Simulation summary

- ordered Hf0.25Zr0.5Ti0.25Si (Pmm2, no. 25): PBEsol a-axis length 3.775 Å, cell parameter along the b axis 7.544 Å, c-axis length 4.711 Å, ρ 6.451 g cm⁻³, mean distance to the closest neighbouring atom 2.662 Å
- ordered Ga0.75Al0.25N (Pm, no. 6), -2.25% biaxial strain in the (001) plane: GFN1-xTB (tight binding) average volume per atom 12 Å³ per atom
- B3Al3N5P (P3m1, no. 156): PET-OMat-S (machine-learned potential) E_f -0.9 eV atom⁻¹
- TaW6 (C2/m, no. 12), -3.6% biaxial strain in the (001) plane: AM05 (remark: doubtful: the k-mesh, or the interpolation on it, may be too coarse) density of electronic states g(E) within roughly 0.2 eV on either side of the Fermi level 0.402 states/eV per atom
- SrSnTi2O6 (P4mm): HSE03 calculated lowest direct band-gap energy E_dir 3.127 eV
- zinc-blende beryllium selenide (F-43m, no. 216): PET-MAD-S 1.6 (machine-learned potential) (remark: without LO-TO splitting) top zone-centre optical mode 504 1/cm [measured: BeSe (F-43m): highest zone-centre phonon = 501 cm⁻¹ (film, Raman scattering)]
- Li2TaNbO6 (R3), +1.6% uniaxial strain along [11-20]: PBEsol average volume per atom 11 Å³ per atom
- HfTi4Al2N7 (R3m, no. 160): MACE-MPA-0 (machine-learned potential) E_f -1.6 eV atom⁻¹
- SrHfTa2O8 (Cm, no. 8), +0.75% biaxial strain in the (001) plane: PBEsol average volume per atom 14 Å³ per atom
- RbLaS2 (R-3m, no. 166), -1.6% uniaxial strain along [0001]: MACE-MPA-0+D3(BJ) (machine-learned potential) average volume per atom 30 Å³ per atom [measured: unstrained RbLaS2 (R-3m): volume = 30.54 Å³/atom (293 K, diffraction)]
- InGa2AlSb4 (Pmm2): SevenNet-0 (machine-learned potential) bulk modulus K 41 GPa
- NbSSe, ultrathin sheet: PBEsol density of electronic states g(E) within roughly 0.2 eV on either side of the Fermi level 0.890 states/eV per atom, mean 2D Young's modulus 89.80 N/m
- ZnHg3S4 (Cm): PBEsol (remark: doubtful: the gap is so narrow that the bands may be crossed or inverted) calculated band gap Eg 0.0 eV
- B3PAs2 (Imm2, no. 44), +2.4% biaxial strain in the (100) plane: HSE06@PBE calculated band gap Eg 1.6 eV
- FeCoNi2 (R-3m, no. 166), -1% biaxial strain in the (0001) plane: PBEsol density of electronic states g(E) within roughly 0.2 eV on either side of the Fermi level 1.004 states/eV per atom, average electron speed at the Fermi level 3.200 10⁵ m/s, spin polarization near the Fermi level -62.36 %, largest on-site spin moment 2.386 Bohr magnetons, E_strained − E_unstrained 3.740 meV per atom, ⟨σ∥⟩ (tension positive) -5.040 GPa
- Sc2GaAlN4 (R3m): PBE average volume per atom 10 Å³ per atom